{"formula": "monoclinic HfTiNb2N4", "sg": "P2/m", "xc": "PBEsol", "lattice parameter a [angstrom]": 5.327, "cell parameter along the b axis [angstrom]": 3.086, "lattice parameter c [angstrom]": 5.380, "calculated density [g/cm3]": 9.317, "average distance from each atom to its closest neighbor [angstrom]": 2.161, "∠(a, c) of the conventional cell [degrees]": 109.3}
{"formula": "monoclinic PtNi2", "sg": "P2/m", "case": "+1% biaxial strain in the (001) plane", "xc": "PBEsol", "lattice parameter a [angstrom]": 4.442, "cell parameter along the b axis [angstrom]": 2.661, "lattice parameter c [angstrom]": 6.230, "calculated density [g/cm3]": 14.10, "average distance from each atom to its closest neighbor [angstrom]": 2.516, "shortest Ni–X distance (X in the first shell) [angstrom]": 2.504}
{"formula": "tetragonal Si3C", "sg": "P-4m2", "xc": "r2SCAN", "lattice parameter a [angstrom]": 3.427, "lattice parameter c [angstrom]": 5.001, "calculated density [g/cm3]": 2.722, "average distance from each atom to its closest neighbor [angstrom]": 2.061, "shortest Si–X distance (X in the first shell) [angstrom]": 1.992, "maximum distance from Si to its first-shell neighbors [angstrom]": 2.267}
{"formula": "NbSe2 (niobium(IV) selenide)", "case": "2D sheet", "xc": "PBE", "lattice parameter a [angstrom]": 3.479, "average distance from each atom to its closest neighbor [angstrom]": 2.612, "geometric thickness (center to center of the outermost atoms) [angstrom]": 3.341}
{"formula": "monoclinic Sc2GeHfO7", "sg": "Cm", "case": "+1% biaxial strain in the (001) plane", "xc": "r2SCAN", "lattice parameter a [angstrom]": 6.668, "cell parameter along the b axis [angstrom]": 8.877, "lattice parameter c [angstrom]": 5.193, "calculated density [g/cm3]": 5.007, "average distance from each atom to its closest neighbor [angstrom]": 1.880, "shortest Ge–X distance (X in the first shell) [angstrom]": 1.727}
{"formula": "K4Cd2CS2", "sg": "P4/mmm", "case": "at 1 GPa", "xc": "PBE", "lattice parameter a [angstrom]": 4.934, "lattice parameter c [angstrom]": 9.885, "calculated density [g/cm3]": 3.156, "average distance from each atom to its closest neighbor [angstrom]": 2.867, "shortest S–X distance (X in the first shell) [angstrom]": 3.065, "maximum distance from S to its first-shell neighbors [angstrom]": 3.069}
{"formula": "pyrite-type zinc diselenide", "sg": "Pa-3", "expt.": "a = 6.29 Å (pyrite, synthesized under high pressure)", "xc": "PBE+D3(BJ)", "lattice parameter a [angstrom]": 6.263, "calculated density [g/cm3]": 6.037, "average distance from each atom to its closest neighbor [angstrom]": 2.465, "min. NN distance for Zn [angstrom]": 2.630}
{"formula": "orthorhombic VMnAl2B2", "sg": "Amm2", "xc": "PBEsol", "lattice parameter a [angstrom]": 2.958, "cell parameter along the b axis [angstrom]": 3.025, "lattice parameter c [angstrom]": 13.80, "calculated density [g/cm3]": 4.881, "average distance from each atom to its closest neighbor [angstrom]": 2.043, "shortest B–X distance (X in the first shell) [angstrom]": 1.725}
{"formula": "Fe2Co3Ni3", "sg": "R-3m", "xc": "PBE", "lattice parameter a [angstrom]": 4.009, "lattice parameter c [angstrom]": 19.42, "calculated density [g/cm3]": 8.562, "average distance from each atom to its closest neighbor [angstrom]": 2.409}
{"formula": "orthorhombic TaNbW2Se8", "sg": "Pmm2", "case": "+1.6% biaxial strain in the (010) plane", "xc": "rev-vdW-DF2", "lattice parameter a [angstrom]": 3.427, "cell parameter along the b axis [angstrom]": 12.87, "lattice parameter c [angstrom]": 5.945, "calculated density [g/cm3]": 8.063, "average distance from each atom to its closest neighbor [angstrom]": 2.583, "shortest Ta–X distance (X in the first shell) [angstrom]": 2.584}
{"formula": "hexagonal GeSb4Te7", "sg": "P-3m1", "expt.": "a = 4.24, c = 23.8 Å (hexagonal layered 12-layer stack, powder X-ray diffraction), density = 6.503 g/cm³ (trigonal, calculated from lattice parameters)", "xc": "rVV10", "lattice parameter a [angstrom]": 4.378, "lattice parameter c [angstrom]": 23.94, "calculated density [g/cm3]": 6.071, "average distance from each atom to its closest neighbor [angstrom]": 3.073, "shortest Ge–X distance (X in the first shell) [angstrom]": 3.056, "maximum distance from Ge to its first-shell neighbors [angstrom]": 3.056}
{"formula": "tetragonal Sr2SnPbO6", "sg": "P4/mmm", "case": "at 6 GPa", "xc": "PBE", "lattice parameter a [angstrom]": 4.134, "lattice parameter c [angstrom]": 8.279, "calculated density [g/cm3]": 7.007, "average distance from each atom to its closest neighbor [angstrom]": 2.211, "shortest Sr–X distance (X in the first shell) [angstrom]": 2.880, "maximum distance from Sr to its first-shell neighbors [angstrom]": 2.971}
{"formula": "monoclinic In2GaAlAs4", "sg": "Cm", "xc": "PBE", "lattice parameter a [angstrom]": 13.96, "cell parameter along the b axis [angstrom]": 4.211, "lattice parameter c [angstrom]": 7.309, "calculated density [g/cm3]": 4.914, "average distance from each atom to its closest neighbor [angstrom]": 2.533, "∠(a, c) of the conventional cell [degrees]": 99.92}
{"formula": "orthorhombic W3MoGeSi7", "sg": "Pmm2", "xc": "r2SCAN", "lattice parameter a [angstrom]": 3.225, "cell parameter along the b axis [angstrom]": 6.455, "lattice parameter c [angstrom]": 7.852, "calculated density [g/cm3]": 9.312, "average distance from each atom to its closest neighbor [angstrom]": 2.587, "shortest W–X distance (X in the first shell) [angstrom]": 2.592}
{"formula": "Co3Pd2Ge2Si3", "sg": "Cmmm", "case": "at 2 GPa", "xc": "PBEsol", "lattice parameter a [angstrom]": 3.831, "cell parameter along the b axis [angstrom]": 25.57, "lattice parameter c [angstrom]": 2.628, "calculated density [g/cm3]": 7.987, "average distance from each atom to its closest neighbor [angstrom]": 2.377, "shortest Ge–X distance (X in the first shell) [angstrom]": 2.360}
{"formula": "monoclinic IrCo", "sg": "Pm", "case": "-2% biaxial strain in the (010) plane", "xc": "PBE", "lattice parameter a [angstrom]": 4.480, "cell parameter along the b axis [angstrom]": 2.699, "lattice parameter c [angstrom]": 6.237, "calculated density [g/cm3]": 16.59, "average distance from each atom to its closest neighbor [angstrom]": 2.506, "shortest Co–X distance (X in the first shell) [angstrom]": 2.470}
{"formula": "TaNb3N4", "sg": "Pmm2", "case": "+3% biaxial strain in the (001) plane", "xc": "PBEsol", "lattice parameter a [angstrom]": 3.021, "cell parameter along the b axis [angstrom]": 5.894, "lattice parameter c [angstrom]": 4.994, "calculated density [g/cm3]": 9.631, "average distance from each atom to its closest neighbor [angstrom]": 2.225, "shortest Ta–X distance (X in the first shell) [angstrom]": 2.216}
{"formula": "monoclinic NbReSi4", "sg": "C2/m", "case": "+0.8% biaxial strain in the (001) plane", "xc": "PBE", "lattice parameter a [angstrom]": 8.628, "cell parameter along the b axis [angstrom]": 3.255, "lattice parameter c [angstrom]": 6.489, "calculated density [g/cm3]": 7.720, "average distance from each atom to its closest neighbor [angstrom]": 2.641, "shortest Nb–X distance (X in the first shell) [angstrom]": 2.647}
{"formula": "tetragonal ordered Hf0.25Zr0.75C", "sg": "P4/mmm", "case": "-0.5% biaxial strain in the (001) plane", "xc": "PBEsol", "lattice parameter a [angstrom]": 3.275, "lattice parameter c [angstrom]": 9.331, "calculated density [g/cm3]": 8.300, "average distance from each atom to its closest neighbor [angstrom]": 2.315, "shortest C–X distance (X in the first shell) [angstrom]": 2.314, "maximum distance from C to its first-shell neighbors [angstrom]": 2.351}
{"formula": "hexagonal BeSiN2 (beryllium silicon nitride)", "sg": "P-6m2", "expt.": "BeSiN2 (wurtzite, P63mc): density = 3.24 g/cm³ (X-ray density)", "xc": "PBEsol", "lattice parameter a [angstrom]": 2.917, "lattice parameter c [angstrom]": 5.126, "calculated density [g/cm3]": 2.863, "average distance from each atom to its closest neighbor [angstrom]": 1.684}
{"formula": "monoclinic NbPtS4", "sg": "P2/m", "xc": "PBE+D3(BJ)", "lattice parameter a [angstrom]": 5.427, "cell parameter along the b axis [angstrom]": 3.493, "lattice parameter c [angstrom]": 5.946, "calculated density [g/cm3]": 6.133, "average distance from each atom to its closest neighbor [angstrom]": 2.422, "∠(a, c) of the conventional cell [degrees]": 90.85}
{"formula": "tetragonal ordered W0.75Mo0.25O3", "sg": "P4/mmm", "xc": "PBEsol", "lattice parameter a [angstrom]": 7.607, "lattice parameter c [angstrom]": 3.804, "calculated density [g/cm3]": 6.332, "average distance from each atom to its closest neighbor [angstrom]": 1.900, "shortest Mo–X distance (X in the first shell) [angstrom]": 1.897, "maximum distance from Mo to its first-shell neighbors [angstrom]": 1.902}
{"formula": "orthorhombic HfSi2O6", "sg": "C222", "case": "at 2 GPa", "xc": "PBEsol", "lattice parameter a [angstrom]": 5.156, "cell parameter along the b axis [angstrom]": 9.748, "lattice parameter c [angstrom]": 5.957, "calculated density [g/cm3]": 3.668, "average distance from each atom to its closest neighbor [angstrom]": 1.650, "mean distance between the hafnium site and the 4 closest atoms [angstrom]": 1.920}
{"formula": "Te3O4", "sg": "Pmmm", "case": "at 4 GPa", "xc": "PBE+D3(BJ)", "lattice parameter a [angstrom]": 5.402, "cell parameter along the b axis [angstrom]": 6.176, "lattice parameter c [angstrom]": 8.365, "calculated density [g/cm3]": 5.316, "average distance from each atom to its closest neighbor [angstrom]": 2.069, "shortest Te–X distance (X in the first shell) [angstrom]": 1.981}
{"formula": "CaCdO2", "sg": "P4/mmm", "case": "+3.6% biaxial strain in the (001) plane", "xc": "PBE", "lattice parameter a [angstrom]": 3.521, "lattice parameter c [angstrom]": 4.676, "calculated density [g/cm3]": 5.286, "average distance from each atom to its closest neighbor [angstrom]": 2.338, "shortest O–X distance (X in the first shell) [angstrom]": 2.338, "maximum distance from O to its first-shell neighbors [angstrom]": 2.489}
{"formula": "tetragonal ordered Ta0.5Nb0.5C", "sg": "P4/mmm", "xc": "PBEsol", "lattice parameter a [angstrom]": 3.142, "lattice parameter c [angstrom]": 4.442, "calculated density [g/cm3]": 11.28, "average distance from each atom to its closest neighbor [angstrom]": 2.221, "shortest C–X distance (X in the first shell) [angstrom]": 2.221, "maximum distance from C to its first-shell neighbors [angstrom]": 2.222}
{"formula": "HfZr5Ti4Si6", "sg": "Amm2", "case": "+2% biaxial strain in the (001) plane", "xc": "PBE", "lattice parameter a [angstrom]": 5.428, "cell parameter along the b axis [angstrom]": 13.75, "lattice parameter c [angstrom]": 7.719, "calculated density [g/cm3]": 5.735, "average distance from each atom to its closest neighbor [angstrom]": 2.711, "shortest Si–X distance (X in the first shell) [angstrom]": 2.701}
{"formula": "Pt3NiGeSi3", "sg": "Pm", "case": "-0.8% biaxial strain in the (001) plane", "xc": "PBE", "lattice parameter a [angstrom]": 5.500, "cell parameter along the b axis [angstrom]": 3.563, "lattice parameter c [angstrom]": 6.090, "calculated density [g/cm3]": 11.14, "average distance from each atom to its closest neighbor [angstrom]": 2.395, "shortest Pt–X distance (X in the first shell) [angstrom]": 2.359}
{"formula": "hcp elemental iron", "expt.": "Fe (α (bcc), Im-3m): density = 7.86 g/cm³", "xc": "PBE", "remark": "doubtful", "lattice parameter a [angstrom]": 2.458, "lattice parameter c [angstrom]": 3.886, "calculated density [g/cm3]": 9.123, "average distance from each atom to its closest neighbor [angstrom]": 2.406, "shortest Fe–X distance (X in the first shell) [angstrom]": 2.406, "maximum distance from Fe to its first-shell neighbors [angstrom]": 2.458}
{"formula": "hexagonal Be2LuN2Cl", "sg": "P-6m2", "xc": "PBE", "lattice parameter a [angstrom]": 3.090, "lattice parameter c [angstrom]": 8.352, "calculated density [g/cm3]": 6.168, "average distance from each atom to its closest neighbor [angstrom]": 1.993}
{"formula": "trigonal AgLiClBr", "sg": "P3m1", "xc": "PBE", "lattice parameter a [angstrom]": 4.184, "lattice parameter c [angstrom]": 6.973, "calculated density [g/cm3]": 3.615, "average distance from each atom to its closest neighbor [angstrom]": 2.532, "shortest Li–X distance (X in the first shell) [angstrom]": 2.487, "maximum distance from Li to its first-shell neighbors [angstrom]": 2.581}
{"formula": "ZrTi3O8", "sg": "C222", "case": "+2.4% biaxial strain in the (100) plane", "xc": "PBEsol", "lattice parameter a [angstrom]": 5.256, "cell parameter along the b axis [angstrom]": 10.13, "lattice parameter c [angstrom]": 5.544, "calculated density [g/cm3]": 4.082, "average distance from each atom to its closest neighbor [angstrom]": 1.944, "shortest O–X distance (X in the first shell) [angstrom]": 1.914}